Computed values

- Rh4Pt in R-3m: rMS-RPBEl (remark: doubtful: it includes the strain energy of another functional's geometry) ΔH_f -0.01 eV atom⁻¹
- ordered Ga₀.₅Al₀.₅Se in I4/mcm, #140: hybrid DFT (HSE06) calculated energy band gap 0.61 eV
- Ta₂NbW₅ in Cmmm, #65: PET-MAD-S 1.6 (machine-learned potential) bulk modulus K 192 GPa
- SrGaSiH in P3m1, #156, ε_biax = -1.2% in the (10-10) plane: hybrid DFT (HSE06) (remark: doubtful) hole effective mass (harmonic mean over directions) 0.852 m_0
- K₃VTe₄ in I-43m, #217: PET-OMAD-S (machine-learned potential) minimum optical phonon frequency ω_min at the Γ point (imaginary modes negative) 45.54 cm⁻¹
- C16H10HgN4S4 in C2: DFT-LDA calculated energy band gap 2.40 eV
- CdLa₂MnO₆ in R3, #146, R3 ordering, 57% unlike pairs: DFT (r2SCAN) average electron effective mass 1.51 m_0
- C₄H₁₂Ag₂N₄O₈Pt in P2₁/c, #14, under 2 GPa: rVV10 average electron effective mass 1.72 m_0
- PdSn₄ in Ccce, #68, ε_biax = +3% in the (001) plane: DFT (PBEsol) cell volume per atom 24.0 A^3/atom; vs expt.: unstrained PdSn4 (Ccce): volume 23.55 Å³/atom (diffraction)
- VTe₂ in P6₃mc, #186: rev-vdW-DF2+SOC near-Fermi-level density of states (DOS, window half-width ≈ 0.2 eV) 0.668 states/eV per atom, largest on-site spin moment 0.806 μB, magnitude of the largest atomic orbital magnetic moment 0.015 μB
- NaLiZnS₂ in Cm, #8, using the NaLiMnS₂ cell parameters: hybrid DFT (HSE06) G_H 21.40 GPa, VRH Young's modulus 53.04 GPa, Poisson's ratio from the Hill-averaged bulk and shear moduli 0.239, longitudinal wave velocity of the polycrystalline aggregate 4.771 km/s, isotropic aggregate V_S 2.794 km/s, Debye temperature from elastic constants 343.8 K
- CsK₂Cr₃Te₆ in C2/m, #12, FM: hybrid DFT (HSE06) largest on-site spin moment 3.428 μB